Computed values

Within PET-OMat-S (machine-learned potential), the Hf-Pd-Cu compound HfPdCu in I4mm is found to have a formation energy of -0.55 eV per atom.

ordered Mo₀.₅W₀.₅C in P-6m2 (keeping the NbMoC₂ lattice) was studied in hybrid DFT (HSE06), where its compression modulus equals 331 GPa. When Mo0.5W0.5C (alloy, P-6m2) is measured, the bulk modulus is 399.9 GPa (in situ high-pressure XRD).

Within HSE12s, B11 CuTi (shear strain of +0.75% between the [110] and [001] directions) is found to have an electronic density of states near the Fermi level (within about 0.2 eV) of 0.470 states/eV per atom, an average Fermi velocity of 4.425 10⁵ m/s, an elastic strain energy of 0.215 meV per atom and a τ of 0.598 GPa.

Pb6HgSTe6 in R3m was studied in PET-OMAD-S (machine-learned potential) (remark: without LO-TO splitting), where its maximum zone-center phonon frequency (no LO-TO splitting) equals 175 1/cm.

silver titanium telluride (Ag₄TiTe₄) in I-42m was studied in PBEsol+DMFT, where its largest long-lived d-shell local moment in the paramagnetic state equals 0.031 Bohr magnetons and its max. instantaneous d moment equals 1.605 Bohr magnetons.

Within PET-OMat-S+D3(BJ) (machine-learned potential), C2H4O2SSe in Pc (at 4.5 GPa) (remark: without LO-TO splitting) is found to have a maximum zone-center phonon frequency (no LO-TO splitting) of 3169 1/cm.

Within DFT-PBEsol, manganese titanium fluoride (MnTiF₆) in R-3 is found to have a density of 3.097 g/cm^3, an average nearest-neighbor distance ⟨d_NN⟩ of 1.901 angstrom, a unit-cell edge length a of 5.424 angstrom, a c-axis lattice parameter of 13.69 angstrom and a Ti-site bond length averaged over the 6 nearest neighbours of 1.876 angstrom. In experiments on MnTiF6 (VF3 type, R-3c), the density is 3.09 g/cm³ (powder, X-ray density).

Within DFT (LDA), C₂₄H₁₆F₄I₂N₂ in P-1 (uniaxially strained by +2.4% along [010]) is found to have a computed direct gap E_g,dir of 3.062 eV.

Within DFT (r2SCAN), Br₃NbO in Aem2 is found to have an electron effective mass m* of 2.58 m0.

the U-Ru-Ga compound U₂RuGa₈ in P4/mmm was studied in DFT (r2SCAN) (remark: not the ground state; doubtful), where its net magnetic moment μ equals 0.45 μB per atom.

manganese fluoride (MnF₃) in Pm-3m was studied in DFT (r2SCAN), where its net magnetic moment μ equals 1.00 μB per atom.

molybdenum phosphide (MoP) in P6₃/mmc was studied in DFT-PBEsol, where its formation energy equals -0.71 eV per atom.

the Re-Pt-Cu compound Re₃Pt₁₂Cu in P4/mmm was studied in DFT (r2SCAN), where its volume per atom equals 14.9 Å³/atom.

lead telluride (Pb₂Te₃) in C2/c was studied in DFT-PBEsol, where its unit-cell edge length a equals 10.90 angstrom, its b equals 6.683 angstrom, its c-axis lattice parameter equals 9.574 angstrom, its density equals 8.017 g/cm^3, its average nearest-neighbor distance ⟨d_NN⟩ equals 3.030 angstrom and its conventional-cell β equals 108.7 deg.

rubidium vanadium bromide (RbVBr₆) in F-43m was studied in DFT (r2SCAN), where its optical transition energy (median) equals 1.477 eV.

Within evGW0@r2SCAN, Sc3AlO6 in R3 is found to have a computed bandgap energy of 7.29 eV.

titanium molybdenum germanide (Ti₂MoGe₆) in C222 (+1% equibiaxial strain in (001)) was studied in DFT-PBEsol, where its volume per atom equals 15.5 Å³/atom.

Cd3HgS2Te2 in R3m was studied in MACE-MPA-0 (machine-learned potential), where its C44 equals 11.80 GPa, its Poisson's ratio (Voigt–Reuss–Hill average) equals 0.347, its longitudinal acoustic velocity (polycrystalline average) equals 3.181 km/s, its speed of sound (shear waves, polycrystal) equals 1.540 km/s and its θ_D from the mean sound velocity equals 163.3 K.

MgCd2Zn4Te7 in R3m (+0.75% biaxial strain in the (0001) plane) was studied in hybrid DFT (HSE06), where its computed direct gap E_g,dir equals 1.758 eV.

SrIn2O4 in Ama2 (-0.75% biaxial strain in the (001) plane) was studied in hybrid DFT (HSE06), where its computed direct gap E_g,dir equals 2.791 eV. Experiment gives unstrained SrIn2O4 (tunnel structure, Pnma) a band gap of 3.6 eV.

Ba2HfNbO6 in Fm-3m (+2% biaxial strain in the (111) plane) was studied in DFT-PBEsol, where its volume per atom equals 14.2 Å³/atom.

AsGa₂In₃Sb₄ in Imm2 was studied in DFT (r2SCAN), where its volume per atom equals 31.3 Å³/atom.

Within PET-OMat-S (machine-learned potential), iridium aluminum boride (Ir₂AlB) in Cmcm is found to have a compression modulus of 251 GPa.

Within hybrid DFT (HSE06), Cl₂CsILi₂ in I-42m is found to have a density of 3.192 g/cm^3, an average nearest-neighbor distance ⟨d_NN⟩ of 2.697 angstrom, a unit-cell edge length a of 6.158 angstrom, a c-axis lattice parameter of 18.91 angstrom and a Cs-site bond length averaged over the 8 nearest neighbours of 3.800 angstrom.

Cd₃PbS₃Te in R3m was studied in MACE-MPA-0 (machine-learned potential) (remark: without LO-TO splitting), where its maximum zone-center phonon frequency (no LO-TO splitting) equals 247 1/cm.

Within optPBE-vdW, the Ti-Pd compound TiPd₇ in Fm-3m (at 3 GPa) is found to have a volume per atom of 15.1 Å³/atom.

Within DFT (r2SCAN), AsBr₂ClSr₃ in P4/mmm (biaxially strained by +1% in the (001) plane, cell otherwise fixed) is found to have an electron effective mass m* of 0.41 m0.

beryllium mercury sulfide (BeHg₃S₄) in P-43m (biaxially strained by +2.4% in the (001) plane, cell otherwise fixed) was studied in PBEsol+D3(BJ), where its computed bandgap energy equals 0.25 eV.

the La-Y-Pt-Cu compound La₂Y₂PtCu₃ in Pmm2 (Pmm2-type order, 75% pairs of dissimilar atoms) was studied in DFT (r2SCAN), where its electronic density of states near the Fermi level (within about 0.4 eV) equals 0.793 states/eV per atom.

Within r2SCAN0, palladium nickel fluoride (PdNiF₆) in R-3 (AFM ↑↑↓↓) is found to have a computed bandgap energy of 3.86 eV.

MgSSe₃Zn₃ in P3m1 was studied in hybrid DFT (HSE06), where its computed direct gap E_g,dir equals 2.769 eV.

Within MACE-MPA-0 (machine-learned potential), IrCr2BiO8 in Cmmm is found to have a compression modulus of 184 GPa.